At the r2SCAN level, ScZrMnAl2Si in Cmc2_1, no. 36 shows a largest atomic moment of 3.26 μB, a magnetisation of 0.00 T, a size of the spin polarisation at Fermi level of 0.00 % and a lead of parallel spins over the best other order of -145 meV per magnetic atom. According to r2SCAN, AlTaN2 in P3m1, no. 156 (remark: the magnetic order is undecided) has a largest atomic moment of 0.12 μB, a magnetisation of 0.04 T and a size of the spin polarisation at Fermi level of 9 %. According to r²SCAN+rVV10, LiAl7V5S16 in P1, no. 1 has a largest atomic moment of 2.40 μB, a magnetisation of 0.07 T and a lead of parallel spins over the best other order of -14 meV per magnetic atom. According to r²SCAN+rVV10, Ti3Cu2ZnGa6 in I4/mmm (remark: the magnetic order is undecided) has a largest atomic moment of 0.43 μB, a magnetisation of 0.09 T, a size of the spin polarisation at Fermi level of 2 % and a lead of parallel spins over the best other order of 2 meV per magnetic atom. According to r2SCAN, InNb8O14 in Pbam, no. 55 (remark: the magnetic order is undecided) has a largest atomic moment of 0.06 μB, a magnetisation of 0.04 T, a size of the spin polarisation at Fermi level of 65 % and a lead of parallel spins over the best other order of 4 meV per magnetic atom. According to r²SCAN+rVV10, TaN2H2 in R3m, no. 160 (remark: the magnetic order is undecided) has a largest atomic moment of 0.37 μB, a magnetisation of 0.00 T and a lead of parallel spins over the best other order of -1 meV per magnetic atom. According to r2SCAN, FeCoGe2 in P2_1, no. 4 has a largest atomic moment of 1.95 μB, a magnetisation of 0.00 T, a size of the spin polarisation at Fermi level of 0.00 % and a lead of parallel spins over the best other order of -27 meV per magnetic atom. At the r²SCAN+U level, CmTi2O6 in C2/m, no. 12 shows a largest atomic moment of 5.70 μB and a magnetisation of 0.62 T. Measurements on MnFeAs (Cu2Sb type, P4/nmm) find an ordered moment of 3.6 μB (for Mn, M(II) site, mainly Mn). According to r2SCAN, MnFeAs in P-62m, no. 189 has a largest atomic moment of 3.74 μB, a magnetisation of 0.00 T, a size of the spin polarisation at Fermi level of 0.00 % and a lead of parallel spins over the best other order of -5 meV per magnetic atom. According to PBE0, EuAl35ON35 in P3m1, no. 156 (remark: the magnetic order is undecided) has a largest atomic moment of 6.52 μB and a magnetisation of 0.11 T. Experimentally, LiMnPO4 (olivine, Pnma) has an ordered moment of 4.29 μB (for Mn). At the r²SCAN+U level, LiMnPO4 in Imma, no. 74 shows a largest atomic moment of 4.22 μB, a magnetisation of 0.00 T and a lead of parallel spins over the best other order of -40 meV per magnetic atom. According to r2SCAN, VMoAl3Si in Pc, no. 7 has a largest atomic moment of 1.67 μB, a magnetisation of 0.00 T, a size of the spin polarisation at Fermi level of 0.00 % and a lead of parallel spins over the best other order of -112.9 meV per magnetic atom. At the r2SCAN level, Zr4Mn3Fe2Ni2Ru in Amm2, no. 38 shows a largest atomic moment of 3.21 μB, a magnetisation of 0.79 T, a size of the spin polarisation at Fermi level of 29 % and a lead of parallel spins over the best other order of 12 meV per magnetic atom. According to r²SCAN+rVV10, Mg8Hg3ReTe12 in P1 has a largest atomic moment of 3.05 μB, a magnetisation of 0.00 T and a lead of parallel spins over the best other order of -5 meV per magnetic atom. At the r2SCAN level, CoNi2Pt7 in P2/m (remark: the magnetic order is undecided) shows a largest atomic moment of 2.23 μB, a magnetisation of 0.49 T, a size of the spin polarisation at Fermi level of 40 % and a lead of parallel spins over the best other order of 1 meV per magnetic atom. At the HSE06 level, Mg2Mn3O8 in P4_332, no. 212 (remark: the magnetic order is undecided) shows a largest atomic moment of 2.52 μB, a magnetisation of 0.25 T and a lead of parallel spins over the best other order of 0.0 meV per magnetic atom.